Calculated properties

r2SCAN+U predicts that Fe3Lu4O12 in C2 has a calculated Eg^dir of 0.71 eV.
r2SCAN+U predicts that FeMn2Cl6 in P-421m has a calculated Eg^dir of 3.32 eV.
r2SCAN predicts that GaMn3B in Pm-3m has a volume per atom of 13 A^3/atom.
r2SCAN+rVV10 predicts that KNa3WO5 in C2/m has a volume per atom of 14 A^3/atom. Experiment gives it a volume of 15.13 Å³/atom (diffraction).